LaPtBN (P4/nmm): theory against experiment

Lattice constant c. Calculations give 7.864 Å with r²SCAN. Measurements give 7.865 Å.

Band gap. Calculations give 0.00 eV with GGA-PBEsol, 0.00 eV with GGA-PBE, 0.00 eV with r2SCAN+rVV10, 0.00 eV with HSE, 0.00 eV with LDA, 0.00 eV with rMS-RPBEl, 0.00 eV with r2SCAN+SOC, 0.00 eV with optPBE-vdW and 0.00 eV with r²SCAN. Measurements give 0 eV (a metal, no gap).

Lattice constant a. Calculations give 3.838 Å with r²SCAN. Measurements give 3.824 Å.